Simulation summary

In experiments on CuI (F-43m), the band gap is 2.95 eV. CuI (P3m1) was studied in hybrid DFT (HSE06), where its computed largest gap near EF equals 2.877 eV and its computed gap between the highest occupied and lowest unoccupied levels equals 2.877 eV.